Calculations on S$_3$Se$_5$W$_4$ [P3m1] (P3m1 ordering, 15% unlike pairs) with PET-OMAD-S+D3(BJ) (machine-learned potential) yield an enthalpy of formation of -0.74 eV/atom.

Calculations on Ge9Sn2Si [Cm] (-0.75% uniaxial strain along [001]) with PBE+D3(BJ) yield a calculated energy gap of 0.00 eV.

Experimentally, unstrained LiH (rock salt, Fm-3m) has a density of 0.77 g/cm³ (X-ray density). With PBEsol, we obtain for B1 lithium hydride (-1% (001) biaxial strain) a crystal density of 0.857 g/cc, a mean distance to the closest neighbouring atom of 1.967 Å, a shortest Li–neighbor distance in the first coordination shell of 1.967 Å, a maximum distance from Li to its first-shell neighbors of 1.991 Å and a strain along the (001) plane normal of 0.223 %.

Calculations on HfSe$_6$Zr$_2$ [Immm] with LDA yield an average volume per atom of 22.0 Å³ per atom.

Calculations on GeHfSiZr [Pmm2] with LDA yield a crystal density of 8.778 g/cc, a mean distance to the closest neighbouring atom of 2.693 Å, an a of 3.867 Å, a lattice parameter b of 7.473 Å, a c-axis length of 4.849 Å and a ⟨d$_{NN}$⟩ (Hf site, 6-fold coordination) of 2.751 Å.

Calculations on Ge$_2$MnMo [P2$_1$] with MACE-MPA-0 (machine-learned potential) yield a bulk elastic modulus of 114 GPa.

Calculations on HgSeTe$_2$Zn$_2$ [P3m1] (-2.4% (0001) biaxial strain) with Stillinger-Weber (force field) yield a strain energy of 9.483 meV/atom and a half-trace of the in-plane stress tensor (compression negative) of -2.466 GPa.

With r²SCAN, we obtain for C$_2$PbSi [P3m1] (remark: doubtful) a one-third of the trace of the high-frequency dielectric tensor of 9.954 and an orientationally averaged refractive index in the long-wavelength limit of 3.155.

With r²SCAN, we obtain for HfO$_9$Pb$_3$Ti$_2$ [Cmmm] (pressure: 12 GPa) a maximum distance from O to its first-shell neighbors of 2.040 Å and a (V − V$_0$)/V$_0$ of -5.777 %.

Calculations on PbSi4C5 [R3m] with PET-OMat-S (machine-learned potential) yield a softest optical mode frequency at q = 0 (negative if unstable) of 73.34 1/cm.

With MACE-MPA-0 (machine-learned potential), we obtain for cubic O$_3$SnTi [Pm-3m] an aggregate compressional wave velocity V$_P$ of 7.082 km/s, a transverse acoustic velocity v$_T$ in polycrystalline form of 3.680 km/s and a θ$_D$^el of 531.7 K.

Calculations on IrPt3Ge2Si2 [Pm] with r²SCAN yield an average DOS within approximately ±0.2 eV of the Fermi level of 0.257 states/eV per atom.

Calculations on N$_2$TaZr [P-6m2] (under uniaxial strain of -2.25% in the [11-20] direction) with LDA yield an average volume per atom of 10.8 Å³ per atom.

Calculations on MoSe$_2$Te$_2$W [P-6m2] (-0.75% (0001) biaxial strain) with PBE+D3(BJ) yield a strain energy of 1.593 meV/atom and a half-trace of the in-plane stress tensor (compression negative) of -1.494 GPa.

Calculations on InO$_7$ScZn$_4$ [P6$_3$/mmc] with LDA (remark: doubtful: it includes the strain energy of another functional's geometry) yield an enthalpy of formation of -2.11 eV/atom.

With PBEsol, we obtain for MoSi$_2$Ti [Pmm2] an average DOS within approximately ±0.2 eV of the Fermi level of 0.451 states/eV per atom and a mean Fermi speed of 5.250 10⁵ m/s.

With PET-OMat-S (machine-learned potential), we obtain for As$_4$BGaIn$_2$ [I-4] an average volume per atom of 23.3 Å³ per atom.

Calculations on B$_2$GaN$_3$ [Imm2] (biaxially strained by +1.6% in the (001) plane, cell otherwise fixed) with GW (G0W0@PBEsol) yield a calculated direct gap E$_g$,dir of 4.504 eV.

Calculations on As$_2$MnP$_2$ [C2/c] with PBE yield an a of 5.323 Å, a lattice parameter b of 11.01 Å, a c-axis length of 6.239 Å and a conventional unit-cell parameter β of 112.0 degrees.

Calculations on NiAuCu2In2 [P3m1] with BLYP yield a calculated energy gap of 0.00 eV.

With r2SCAN+rVV10, we obtain for PtS$_4$Sn [P2/m] (-1% (100) biaxial strain) a calculated energy gap of 0.98 eV.

With PBE, we obtain for a sheet of WMoTe4 an a of 3.548 Å, a lattice parameter b of 6.146 Å, a mean distance to the closest neighbouring atom of 2.731 Å, a vertical height h between the lowest and highest atoms of 3.619 Å, a shortest Te–neighbor distance in the first coordination shell of 2.730 Å and a maximum distance from Te to its first-shell neighbors of 2.735 Å.

Experiment gives unstrained PbTiO3 (P4mm) a volume of 12.66 Å³/atom (90 K, diffraction). Calculations on tetragonal lead titanium oxide (+1% (110) biaxial strain) with PBEsol yield an average volume per atom of 12.9 Å³ per atom.

With PBE+D3(BJ), we obtain for TaMo3S8 [Imm2] (+1% uniaxial strain along [001]) an average volume per atom of 17.7 Å³ per atom.